KCaCO3F (space group P-6m2), +1% biaxial strain in the (0001) plane
functional: GGA-PBE
average volume per atom: 15.1 Å³ per atom
expt.: unstrained KCaCO3F (P-6m2): volume 14.34 Å³/atom (295 K, diffraction)